* Ag2S in Cmcm, ε = +3% along [100], all other strain components zero: MACE-MPA-0+D3(BJ) (machine-learned potential) (remark: doubtful: it relaxed to a cell whose proportions differ from the given one's by over 8%) strain-induced change in total energy 5.888 meV/atom, applied uniaxial stress (σ > 0 for tension) 3.131 GPa
* CoPt8Fe7 in Cmmm: DFT (PBE) electronic DOS in a window of about ±0.4 eV centered on the Fermi energy 0.791 states/eV per atom, spin polarization around the Fermi energy -36.78 %, highest spin moment of any atom 2.938 μ_B
* ZrTiO4 in P-4m2: DFT (PBE) (remark: doubtful) reciprocal of the direction-averaged inverse hole effective mass 1.587 m0
* LiNbO3-type SnMnO3, (0001)-plane biaxial strain: -1.5%: DFT (PBEsol) volume per atom 11.6 A^3/atom; vs experiment: unstrained SnMnO3 (R-3): volume = 12.02 Å³/atom (diffraction)
* NiFeF4 in Cmmm: DFT (r2SCAN) volume per atom 11.5 A^3/atom
* B2NP in R3m: PET-MAD-S 1.6 (machine-learned potential) bulk modulus B 226 GPa
* Sn2GeSi in Pmm2: TPSS (remark: doubtful: it includes the strain energy of another functional's geometry) formation energy 0.13 eV per atom
* rutile TiO2 in P42/mnm, (110)-plane biaxial strain: -1.5%: Buckingham (force field) volume per atom 9.9 A^3/atom; vs experiment: unstrained TiO2 (P42/mnm): volume = 10.39 Å³/atom (300 K, diffraction)
* Sc2Ge2Te5 in P-3m1, (0001)-plane biaxial strain: +1.5%, cell clamped out of plane: rev-vdW-DF2 mean NN distance 2.935 angstrom, min. Te–1NN distance 2.857 angstrom, longest Te–neighbour distance in the first coordination sphere 3.088 angstrom
* AlGaIn2Se6 in R3: DFT (PBE) formation energy -0.51 eV per atom
* CaH2O2 in P-3m1, (0001)-plane biaxial strain: +3%: r²SCAN+D4 volume per atom 11.0 A^3/atom; vs experiment: unstrained CaH2O2 (P-3m1): volume = 10.97 Å³/atom (298 K, diffraction)
* WMoS4 in Cm: GFN1-xTB (tight binding) reciprocal of the direction-averaged inverse hole effective mass 0.757 m0
* CdZnTe2 in R3m, +1.12% shear strain between [1-100] and [11-20]: revPBE+D3(BJ) me* 0.08 m0
* Ga2Al3P3As2 in R3m: DFT (PBEsol) calculated Eg 1.16 eV
* Mo4V in Fmmm, under uniaxial strain of -1.5% in the [100] direction: DFT (PBE) volume per atom 15.2 A^3/atom
* wurtzite ZnO in P63mc, [11-20]–[0001] shear strain: +3%: GW (G0W0@PBE) calculated Eg 2.07 eV; vs experiment: unstrained ZnO (wurtzite, P63mc): band gap = 3.37 eV
* Fe3CoPt3Ni in P2/m: DFT (LDA) magnetic moment 1.46 μ_B/atom
* Bi2InSbS6, sheet: PBE0@PBE (remark: doubtful) ionisation energy 6.81 eV
* HgNaCl2 in P4/mmm: DFT (LDA) electronic DOS in a window of about ±0.2 eV centered on the Fermi energy 0.244 states/eV per atom, average vF 6.945 10⁵ m/s
* Zn3CdSe2Te2 in Pm, at 1 GPa: DFT (PBEsol) me* 0.08 m0
* MoSe2, two-dimensional structure: MS2 ionisation energy 5.48 eV
* Ba3Al2TiO8 in Cm: DFT (PBEsol) a-axis length 14.21 angstrom, b-axis length 3.808 angstrom, unit cell dimension c 7.825 angstrom, density ρ 5.275 g/cm3, mean NN distance 1.971 angstrom, β angle of the conventional unit cell 107.5 °
* ZnMg3O4 in Pmmm: DFT (PBE) static dielectric constant ε0 13.8
* FeMnY2O6 in P-6m2: DFT (PBEsol) (remark: not the ground state) a-axis length 3.560 angstrom, unit cell dimension c 11.16 angstrom, density ρ 5.215 g/cm3, mean NN distance 1.971 angstrom